crystal	symmetry	system	lab value	theory	remark	result
In2Ga4AsP3Bi2	C2	-	-	DFT (PBEsol)	-	E_form -0.1 eV/atom
ZrSHCl	R3m	-	-	r²SCAN+D3(BJ)	-	minimum optical phonon frequency ω_min at the Γ point (imaginary modes negative) 186.9 cm-1
Ba2LiCu	P4/mmm	-	-	PET-MAD-S 1.6 (machine-learned potential)	-	B0 16 GPa
AlB3N4	P-4m2	+1.2% isotropic strain within the (001) plane	-	GFN1-xTB (tight binding)	-	volume per atom 7 Å³ per atom
Cd4SSeTe2	P-42m	-	-	DFT-LDA	-	E_form -0.5 eV/atom
Nb8Tl	Fmmm	-	-	DFT (PBEsol)	-	minimum optical phonon frequency ω_min at the Γ point (imaginary modes negative) 70.38 cm-1
TiCu2Al	F-43m	in the unit cell of TiCu2Ga	-	DFT (PBEsol)	-	electrical resistivity at 300 K 30 micro-ohm cm
PbSnSe2	P4/mmm	-0.8% isotropic strain within the (001) plane	-	PET-OMAD-S (machine-learned potential)	-	ΔE vs. the undeformed cell 1.492 meV atom⁻¹; mean in-plane stress σ∥ (positive = tensile) -1.117 GPa
3R-molybdenum disulfide	R3m	under 1 GPa pressure	MoS2 (R3m) at ambient pressure: volume 17.61 Å³/atom (diffraction)	GFN1-xTB (tight binding)	doubtful: it relaxed to a cell whose proportions differ from the given one's by over 8%	volume per atom 17 Å³ per atom
AlB2P2As	Imm2	-	-	r2SCAN meta-GGA	-	volume per atom 15 Å³ per atom
Be2CdHgS4	I-4	-	-	HSE06 hybrid DFT	without LO-TO splitting	highest optical phonon frequency at Γ 534 cm-1
MgTiZn2	Fm-3m	-	-	HSE12	-	volume per atom 16 Å³ per atom
NbPt2Ge3	Pm	-	-	DFT (PBEsol)	-	electrical resistivity at 300 K 56 micro-ohm cm
tungsten dinitride	Fd-3m	+3.6% biaxial strain in (001), no Poisson relaxation	-	DFT (PBEsol)	-	ΔE vs. the undeformed cell 51.40 meV atom⁻¹; mean in-plane stress σ∥ (positive = tensile) 8.413 GPa
La2Rh	R-3m	-0.8% isotropic strain within the (0001) plane	-	PET-MAD-S 1.6 (machine-learned potential)	-	ΔE vs. the undeformed cell 1.086 meV atom⁻¹; mean in-plane stress σ∥ (positive = tensile) -0.672 GPa
BaAlGeF	P4/nmm	-	-	SevenNet-0 (machine-learned potential)	-	volume per atom 23 Å³ per atom